Computed values

formula  symmetry  expt.  theory  result
ScInSe3  Cmc21  -  r2SCAN and r2SCAN+rVV10  refractive index for light polarized along the a axis 3.046; n_b 2.472; index of refraction for c-polarized light 2.994
Pb3Zr2TiO9  Cm  -  DFT-r2SCAN  refractive index for light polarized at θ = 70° from z and φ = 180° from x 2.308; refractive index for light polarized at θ = 20° from z and φ = 0° from x 2.402; n_b 2.417
CaAg2SiS4  I222  -  DFT-r2SCAN  refractive index for light polarized along the a axis 2.531; n_b 2.297; index of refraction for c-polarized light 2.482
SrCaNF  R3m  -  DFT-r2SCAN  n_o 2.151; index of refraction for c-polarized light 1.882
Sr4LaO(BO3)3  Cm  -  DFT-r2SCAN  refractive index for light polarized at θ = 29° from z and φ = 180° from x 1.714; n_b 1.736; refractive index for light polarized at θ = 61° from z and φ = 0° from x 1.743
BaAgGaF6  P312  -  DFT-r2SCAN  n_o 1.504; index of refraction for c-polarized light 1.473
Rb2Se3  Cmc21  -  r2SCAN and r2SCAN+rVV10  refractive index for light polarized along the a axis 2.575; n_b 1.867; index of refraction for c-polarized light 2.265
MgCd2Se2S  Cmc21  -  r2SCAN and r2SCAN+rVV10  refractive index for light polarized along the a axis 2.286; n_b 2.286; index of refraction for c-polarized light 2.303
MgZn3S4  I-42m  -  DFT-r2SCAN  n_o 2.226; index of refraction for c-polarized light 2.225
langasite-type La3Zn3Ge2SbO14  -  -  DFT-r2SCAN  n_o 1.928; index of refraction for c-polarized light 1.939
LaF3  P6_3cm  LaF3 (P-3c1): refractive index 1.6118 (at 404.65 nm, along c); LaF3 (hexagonal, P-3c1): refractive index 1.606 (at 546.07 nm, in the basal plane)  DFT-r2SCAN  n_o 1.664; index of refraction for c-polarized light 1.660
Li2GeF6  P321  -  DFT-r2SCAN  n_o 1.432; index of refraction for c-polarized light 1.419
CaZn3O4  Cm  -  DFT-r2SCAN  refractive index for light polarized at θ = 68° from z and φ = 180° from x 1.986; refractive index for light polarized at θ = 22° from z and φ = 0° from x 2.003; n_b 2.017
kesterite-type Cu2ZnGeS4  -  refractive index 2.65 (at 886 nm, variable-angle spectroscopic ellipsometry)  DFT-r2SCAN  n_o 2.868; index of refraction for c-polarized light 2.859
BiAsN  Cm  -  DFT-r2SCAN  refractive index for light polarized at θ = 1° from z and φ = 0° from x 2.061; n_b 3.596; refractive index for light polarized along the a axis 3.604
CaTiTeO6  P312  -  DFT-r2SCAN  n_o 2.082; index of refraction for c-polarized light 1.752